DFT results

orthorhombic osmium diboride [Pmmn]
functional: DFT-r2SCAN
bulk elastic modulus: 324 GPa
measured: bulk modulus = 365 GPa (X-ray diffraction under pressure)

Co1 Fe7 Ta3 Zr1 [P3m1]
functional: DFT-r2SCAN
bulk elastic modulus: 175 GPa